{"formula": "Co2CaH6", "sg": "No. 191", "xc": "r²SCAN", "largest atomic moment [μB]": 1.09, "magnetisation [T]": 0.41, "size of the spin polarisation at Fermi level [%]": 71, "lead of parallel spins over the best other order [meV per magnetic atom]": 7}
{"formula": "KCo2Se3", "sg": "P21/m", "xc": "r2SCANh", "largest atomic moment [μB]": 2.33, "magnetisation [T]": 0.00, "lead of parallel spins over the best other order [meV per magnetic atom]": -70}
{"formula": "IrRuO4", "sg": "No. 65", "xc": "r²SCAN", "largest atomic moment [μB]": 0.50, "magnetisation [T]": 0.00, "size of the spin polarisation at Fermi level [%]": 0.00, "lead of parallel spins over the best other order [meV per magnetic atom]": -16}
{"formula": "Gd2Co7-type Ni7La2", "experiment": "Ni7La2 (P63/mmc): saturation moment per atom 0.08556 μB (in a saturating field, 4.2 K, magnetisation extrapolated from high field); Ni7La2 (hexagonal Ce2Ni7 type, P63/mmc): ordered moment 0.08 μB (powder, for Ni, magnetization curves)", "xc": "r²SCAN", "remark": "the magnetic order is undecided", "largest atomic moment [μB]": 0.46, "magnetisation [T]": 0.12, "size of the spin polarisation at Fermi level [%]": 42, "lead of parallel spins over the best other order [meV per magnetic atom]": 1}
{"formula": "V2FeAg2RbO8", "sg": "No. 147", "experiment": "ordered moment 3.3 μB (for Fe, 1.5 K, neutron powder diffraction)", "xc": "r2SCAN+U", "largest atomic moment [μB]": 4.03, "magnetisation [T]": 0.00, "lead of parallel spins over the best other order [meV per magnetic atom]": -1}
{"formula": "Sn2Ga2Co3", "sg": "No. 71", "xc": "r²SCAN", "largest atomic moment [μB]": 0.90, "magnetisation [T]": 0.18, "size of the spin polarisation at Fermi level [%]": 3, "lead of parallel spins over the best other order [meV per magnetic atom]": 14}
{"formula": "LiMn2(PO4)2·2H2O", "sg": "No. 1", "xc": "r2SCAN+U", "largest atomic moment [μB]": 4.24, "magnetisation [T]": 0.00, "lead of parallel spins over the best other order [meV per magnetic atom]": -7}
{"formula": "Sc2Sb", "sg": "No. 129", "xc": "r²SCAN", "remark": "the magnetic order is undecided", "largest atomic moment [μB]": 0.32, "magnetisation [T]": 0.07, "size of the spin polarisation at Fermi level [%]": 11, "lead of parallel spins over the best other order [meV per magnetic atom]": 2}
{"formula": "Co4YB", "sg": "No. 191", "experiment": "ordered moment 0.6 μB (powder, for Co, neutron diffraction), saturation moment per atom 0.47 μB (4.2 K, magnetization isotherms up to 9 T)", "xc": "PBEsol", "largest atomic moment [μB]": 1.58, "magnetisation [T]": 0.56, "size of the spin polarisation at Fermi level [%]": 65, "lead of parallel spins over the best other order [meV per magnetic atom]": 16}
{"formula": "Mn4ZrP2", "sg": "No. 136", "xc": "r²SCAN", "largest atomic moment [μB]": 2.45, "magnetisation [T]": 0.00, "size of the spin polarisation at Fermi level [%]": 0.00, "lead of parallel spins over the best other order [meV per magnetic atom]": -112}
{"formula": "o-terbium manganite", "xc": "r2SCAN+U", "remark": "4f moments left out", "largest atomic moment [μB]": 3.34, "magnetisation [T]": 0.82, "lead of parallel spins over the best other order [meV per magnetic atom]": 4}
{"formula": "Magnéli phase V6O11", "xc": "HSE06", "largest atomic moment [μB]": 1.47, "magnetisation [T]": 0.55, "lead of parallel spins over the best other order [meV per magnetic atom]": 3}
{"formula": "Fe2Lu3Si3", "sg": "No. 63", "xc": "r²SCAN", "largest atomic moment [μB]": 2.04, "magnetisation [T]": 0.00, "size of the spin polarisation at Fermi level [%]": 0.00, "lead of parallel spins over the best other order [meV per magnetic atom]": -93}
{"formula": "GaFe5", "sg": "No. 65", "xc": "r²SCAN", "largest atomic moment [μB]": 2.82, "magnetisation [T]": 2.11, "size of the spin polarisation at Fermi level [%]": 34, "lead of parallel spins over the best other order [meV per magnetic atom]": 82}
{"formula": "Nb5S8", "sg": "No. 149", "xc": "r2SCAN+rVV10", "remark": "the magnetic order is undecided", "largest atomic moment [μB]": 1.07, "magnetisation [T]": 0.02, "size of the spin polarisation at Fermi level [%]": 27, "lead of parallel spins over the best other order [meV per magnetic atom]": -6}
{"formula": "NiTi5Sb3", "sg": "No. 193", "xc": "r²SCAN", "remark": "the magnetic order is undecided", "largest atomic moment [μB]": 0.19, "magnetisation [T]": 0.00, "size of the spin polarisation at Fermi level [%]": 0.00, "lead of parallel spins over the best other order [meV per magnetic atom]": 0.0}
{"formula": "CuSrO2", "sg": "No. 63", "xc": "r2SCAN+U+rVV10", "largest atomic moment [μB]": 0.58, "magnetisation [T]": 0.00, "lead of parallel spins over the best other order [meV per magnetic atom]": -159}
{"formula": "GdBaCl5", "sg": "No. 15", "xc": "r2SCAN+rVV10", "remark": "the magnetic order is undecided", "largest atomic moment [μB]": 6.96, "magnetisation [T]": 0.46, "lead of parallel spins over the best other order [meV per magnetic atom]": 0.0}
{"formula": "Mo6Fe7", "sg": "R-3m", "xc": "r²SCAN", "largest atomic moment [μB]": 2.71, "magnetisation [T]": 0.00, "size of the spin polarisation at Fermi level [%]": 0.00, "lead of parallel spins over the best other order [meV per magnetic atom]": -25}
{"formula": "Fe15Mn2Sm2", "sg": "No. 166", "xc": "r²SCAN", "remark": "4f moments left out", "largest atomic moment [μB]": 3.55, "magnetisation [T]": 1.94, "size of the spin polarisation at Fermi level [%]": 66, "lead of parallel spins over the best other order [meV per magnetic atom]": 46}
{"formula": "RbMnF4·H2O", "sg": "No. 15", "experiment": "RbMnF4(H2O) (phase not stated): ordered moment 3.46 μB (powder, for Mn, neutron diffraction)", "xc": "r2SCAN+U", "largest atomic moment [μB]": 3.28, "magnetisation [T]": 0.00, "lead of parallel spins over the best other order [meV per magnetic atom]": -5}
{"formula": "CoLaSb3", "sg": "No. 57", "xc": "r²SCAN", "remark": "the magnetic order is undecided", "largest atomic moment [μB]": 0.78, "magnetisation [T]": 0.06, "size of the spin polarisation at Fermi level [%]": 9, "lead of parallel spins over the best other order [meV per magnetic atom]": 1}
{"formula": "NiNbB3", "sg": "No. 63", "xc": "r²SCAN", "remark": "the magnetic order is undecided", "largest atomic moment [μB]": 0.16, "magnetisation [T]": 0.05, "lead of parallel spins over the best other order [meV per magnetic atom]": 3}
{"formula": "Ir10FeB3", "sg": "No. 225", "xc": "r²SCAN", "largest atomic moment [μB]": 3.55, "magnetisation [T]": 0.21, "size of the spin polarisation at Fermi level [%]": 14, "lead of parallel spins over the best other order [meV per magnetic atom]": 26.9}